Lattice constant a: calculated and measured

TbC3O6H3 (R3m): calculated: GGA-PBEsol 10.39 Å | measured: 10.436 Å (powder X-ray diffraction)
YNi2Ga3 (P6/mmm): calculated: GGA-PBE 9.355 Å | measured: 8.778 Å (polycrystal, X-ray powder diffraction)
Ca2RuH6 (Fm-3m): calculated: GGA-PBEsol 7.122 Å; HSE 7.185 Å; r²SCAN 7.185 Å | measured: 7.24 Å (fluorite-type metal lattice, X-ray powder diffraction)
VCl3 (R-3): calculated: r²SCAN 6.125 Å; r2SCANh 6.117 Å; GGA-PBE 6.247 Å; r2SCAN0 6.106 Å; GGA-PBEsol 5.91 Å; LDA 5.783 Å; HSE 6.147 Å; rev-vdW-DF2 5.935 Å | measured: 6.045 Å (hexagonal, 298 K); 6.012 Å (BiI3 type); 6.02 Å (DO5); 6.01 Å (FeCl3 type, X-ray powder diffraction)
AuCl (I41/amd): calculated: r²SCAN 6.909 Å; GGA-PBEsol 6.822 Å; PBE+D3(BJ) 6.816 Å; HSE 7.134 Å | measured: 6.734 Å (single crystal); 6.743 Å (tetragonal)
ZrCuSiP (P4/nmm): calculated: r²SCAN 3.578 Å; GGA-PBEsol 3.563 Å | measured: 3.567 Å; 3.566 Å (powder X-ray diffraction)
BiCuOSe (P4/nmm): calculated: GGA-PBEsol 3.897 Å; GGA-PBE 3.955 Å; r2SCAN0 3.9 Å; HSE 3.916 Å; LAK 3.981 Å; rev-vdW-DF2 3.934 Å; r²SCAN 3.921 Å; r2SCAN+D4 3.904 Å | measured: 3.927 Å (powder XRD); 3.929 Å (powder XRD); 3.921 Å (298 K)
alpha-GaF3: calculated: LDA 4.818 Å; MS2 4.977 Å; GGA-PBEsol 4.982 Å; GGA-PBE 5.102 Å; r²SCAN 4.936 Å; revPBE+D3 5.021 Å; optB88-vdW 4.911 Å; PBE0 5.081 Å | measured: 5 Å (VF3 type)